DFT results

1. ZnCd2Hg3S3Te3 (space group Cm): PBEsol calculated E_gap 0.00 eV
2. ordered InP0.5As0.5 (space group R3m), (11-20)-oriented surface, 4.3 Å thick film: PW91 calculated E_gap 1.66 eV
3. PbSnSSe (space group R3m), (11-20)-oriented surface, 6.4 Å thick film: HSE06 calculated E_gap 0.85 eV
4. ordered PtGe0.5Si0.5, (100) surface slab, approximately 7 Å in thickness, {110}-oriented with respect to the parent tetragonal axes: PBE calculated E_gap 0.00 eV
5. carborundum (space group R3m), (11-20)-oriented surface, 4.6 Å thick film: HSE06 (remark: doubtful: the step to a band edge, which was taken from another method's bands, may not hold here) calculated E_gap 0.00 eV [measured: bulk SiC (4H, P63mc): band gap = 3.3 eV (indirect)]
6. rutile germanium(IV) oxide, (001)-oriented surface, 7.3 Å thick film: HSE06@PBE calculated E_gap 2.01 eV [measured: bulk GeO2 (rutile, P42/mnm): band gap = 4.68 eV (10 K, optical absorption)]
7. Ag2Cd (space group Immm), (001)-oriented surface, 18.0 Å thick film: PBEsol calculated E_gap 0.00 eV
8. Cu2AlGaO4 (space group P-3m1), (11-20) surface, 7.4 Å film: HSE06 calculated E_gap 2.31 eV [measured: bulk CuAl0.5Ga0.5O2 (alloy, R-3m): band gap = 2.84 eV (optical absorption)]
9. MnNiTi2O6 (space group R3): PBE (remark: not the ground state; doubtful: the gap is so narrow that the bands may be crossed or inverted) calculated E_gap 0.13 eV
10. Sn2GeW3O15 (space group Cm): HSE06@PBE calculated E_gap 4.03 eV
11. Ga2PAs (space group P-4m2), (100) surface, 13.7 Å film: PBEsol calculated E_gap 0.69 eV [measured: bulk Ga2PAs (alloy, F-43m): band gap = 2.0 eV (300 K)]
12. CdGeI6 (space group P312), 2D sheet, 2 layers thick: PBE+D3 calculated E_gap 0.15 eV
13. Cs2LiInCl6 (space group R-3m): HSE06@PBE calculated E_gap 4.74 eV
14. low quartz (silicon(IV) oxide), (0001)-oriented surface, 9.1 Å thick film: r2SCAN calculated E_gap 4.31 eV [measured: bulk SiO2 (α-quartz, P3121): band gap = 8.9 eV]
15. ordered In0.5Ga0.5Se (space group P63mc), 2D sheet, 4 layers thick: HSE06@PBE calculated E_gap 1.24 eV
16. Pb2ZrSnO6 (space group Pmm2): PBEsol calculated E_gap 2.29 eV